{"formula": "NaAs", "sg": "P212121", "xc": "BLYP", "cell volume per atom [Å³/atom]": 26.3}
{"formula": "Ga4PAs2Sb", "sg": "R3m", "xc": "GFN1-xTB (tight binding)", "cell volume per atom [Å³/atom]": 24.8}
{"formula": "Li2TaNbO6", "sg": "I4mm", "case": "-0.75% biaxial strain in the (001) plane", "xc": "BLYP", "cell volume per atom [Å³/atom]": 13.1}
{"formula": "CdZnSi2O6", "sg": "R3", "case": "+3% biaxial strain in the (0001) plane", "xc": "PBEsol", "cell volume per atom [Å³/atom]": 10.2}
{"formula": "Zn2La", "sg": "Fd-3m", "xc": "PET-OMAD-S (machine-learned potential)", "cell volume per atom [Å³/atom]": 19.9, "experiment": "Zn2La (Imma): volume 23.00 Å³/atom (diffraction)"}
{"formula": "Ga3AlO6", "sg": "Cm", "xc": "CHGNet 0.3.0 (machine-learned potential)", "cell volume per atom [Å³/atom]": 10.5}
{"formula": "In2Ga2P3As", "sg": "Pm", "xc": "PBEsol", "cell volume per atom [Å³/atom]": 23.3}
{"formula": "IrCo3GeSi3", "sg": "Pm", "xc": "PBEsol", "cell volume per atom [Å³/atom]": 12.3}
{"formula": "InAlO3", "sg": "Imma", "case": "+2% biaxial strain in the (010) plane", "xc": "PBE", "cell volume per atom [Å³/atom]": 10.6}
{"formula": "Janus SnSSe", "case": "-2.4% biaxial strain in the (0001) plane", "xc": "PBEsol+D3(BJ)", "cell volume per atom [Å³/atom]": 21.9}
{"formula": "CrSeTe", "sg": "P3m1", "xc": "rev-vdW-DF2", "cell volume per atom [Å³/atom]": 22.6}
{"formula": "Ag2ClF", "sg": "P4/mmm", "xc": "PBEsol", "cell volume per atom [Å³/atom]": 17.4}
{"formula": "Cd5ZnS5Se", "sg": "P2", "case": "+3% uniaxial strain along [001]", "xc": "Stillinger-Weber (force field)", "cell volume per atom [Å³/atom]": 24.8}
{"formula": "GeF4", "sg": "I4/mmm", "xc": "PBE+D3(BJ)", "cell volume per atom [Å³/atom]": 12.7, "experiment": "GeF4 (I-43m): volume 16.50 Å³/atom (diffraction)"}
{"formula": "In8TeSSe6", "sg": "R3m", "case": "-3% biaxial strain in the (0001) plane", "xc": "PBE+D3(BJ)", "cell volume per atom [Å³/atom]": 28.6}
{"formula": "cassiterite (SnO2)", "xc": "PBE", "cell volume per atom [Å³/atom]": 12.9, "experiment": "volume 11.91 Å³/atom (diffraction)"}
{"formula": "beta-Ge3N4", "case": "+1% biaxial strain in the (0001) plane", "xc": "PBEsol", "cell volume per atom [Å³/atom]": 12.7}
{"formula": "zircon-type LaVO4", "case": "+1% biaxial strain in the (100) plane", "xc": "PBE", "cell volume per atom [Å³/atom]": 15.7, "experiment": "unstrained LaVO4 (P21/c): volume 13.90 Å³/atom (293 K, diffraction)"}
{"formula": "FeSb2S4", "sg": "Pnma", "case": "at 3 GPa", "xc": "PET-MAD-S 1.6 (machine-learned potential)", "cell volume per atom [Å³/atom]": 19.2, "experiment": "FeSb2S4 (Pnma) at ambient pressure: volume 21.65 Å³/atom (diffraction)"}
{"formula": "InBiGe2P4", "sg": "I-4", "xc": "PET-OMat-S (machine-learned potential)", "cell volume per atom [Å³/atom]": 24.7}
{"formula": "Mn3Fe3Ga2", "sg": "Amm2", "case": "+3% biaxial strain in the (010) plane", "xc": "PBEsol", "cell volume per atom [Å³/atom]": 11.8}
{"formula": "Au2Se3", "sg": "Fdd2", "xc": "SevenNet-0 (machine-learned potential)", "remark": "doubtful: it relaxed to a cell whose proportions differ from the given one's by over 8%", "cell volume per atom [Å³/atom]": 26.1}
{"formula": "HFeSe2", "sg": "P-1", "case": "at 6 GPa", "xc": "LDA", "cell volume per atom [Å³/atom]": 13.7}
{"formula": "W2MoTi3Si3", "sg": "I4mm", "xc": "PBEsol", "cell volume per atom [Å³/atom]": 14.6}
{"formula": "MoTiC2", "sg": "P-6m2", "xc": "PET-OMat-S (machine-learned potential)", "cell volume per atom [Å³/atom]": 12.0}
{"formula": "Sr2HfZrO6", "sg": "Amm2", "xc": "PBEsol", "cell volume per atom [Å³/atom]": 14.0}
{"formula": "BiNbO4", "sg": "Cmmm", "xc": "PET-OMAD-S (machine-learned potential)", "cell volume per atom [Å³/atom]": 14.1, "experiment": "BiNbO4 (P-1): volume 13.55 Å³/atom (diffraction)"}
{"formula": "SnWO5", "sg": "Amm2", "case": "-1% biaxial strain in the (010) plane", "xc": "MACE-MPA-0 (machine-learned potential)", "cell volume per atom [Å³/atom]": 14.3}
{"formula": "ordered Ge0.4Si0.6C", "sg": "P3m1", "xc": "PET-OMat-S (machine-learned potential)", "cell volume per atom [Å³/atom]": 11.2}
{"formula": "C15 CaNi2", "sg": "Fd-3m", "case": "at 1.5 GPa", "xc": "MACE-MPA-0 (machine-learned potential)", "cell volume per atom [Å³/atom]": 15.2}
{"formula": "RbYCdN2", "sg": "Pm", "xc": "PET-MAD-S 1.6 (machine-learned potential)", "cell volume per atom [Å³/atom]": 24.6}
{"formula": "KGdIr2Se6", "sg": "P4/mmm", "case": "+1.2% biaxial strain in the (001) plane", "xc": "PBE", "cell volume per atom [Å³/atom]": 24.2}